[MACE-MPA-0 (machine-learned potential)] L12 ZrPt3 [No. 221]: cell volume per atom = 16.6 Å^3/atom; vs observed: volume 15.88 Å³/atom (diffraction)
[r2SCAN] tetragonal MgBeSi2P4 [No. 82]: cell volume per atom = 18.7 Å^3/atom
[Stillinger-Weber (force field)] rhombohedral Cd5ZnSSe5 [No. 146]: cell volume per atom = 26.3 Å^3/atom
[PET-OMat-S (machine-learned potential)] trigonal ordered AlP0.875As0.125 [No. 156]: cell volume per atom = 21.2 Å^3/atom
[AM05] tetragonal TaVSn2 [No. 107], at a pressure of 2 GPa: cell volume per atom = 20.0 Å^3/atom
[r2SCAN+D3(BJ)] tetragonal Mg2SnSiN4 [No. 121], -4.5% [100] uniaxial strain: cell volume per atom = 11.8 Å^3/atom
[r2SCAN] tetragonal MoRe8 [No. 139]: cell volume per atom = 14.9 Å^3/atom
[HSE06] MgCd2Zn3Se6 [P3m1]: cell volume per atom = 25.6 Å^3/atom
[r2SCAN-L] AlVO4 [F-43m], +2% biaxial strain in the (001) plane: cell volume per atom = 21.2 Å^3/atom
[LDA] tetragonal BaRhIrGa2 [No. 119]: cell volume per atom = 19.2 Å^3/atom
[r2SCAN] epsilon-FeSi [No. 198]: cell volume per atom = 10.7 Å^3/atom
[PET-MAD-S 1.6 (machine-learned potential)] monoclinic Pt2Pd2Zn [No. 12]: cell volume per atom = 14.8 Å^3/atom
[r2SCAN] SrAg4P2 [R-3m]: cell volume per atom = 19.9 Å^3/atom
[PBEsol] NbNiSn [F-43m], at 4.5 GPa: cell volume per atom = 16.9 Å^3/atom
[LDA] rhombohedral RbSe3Br [No. 160]: cell volume per atom = 32.5 Å^3/atom
[SOGGA11] β-HgS [No. 216]: cell volume per atom = 28.7 Å^3/atom; vs observed: volume 25.05 Å³/atom (diffraction)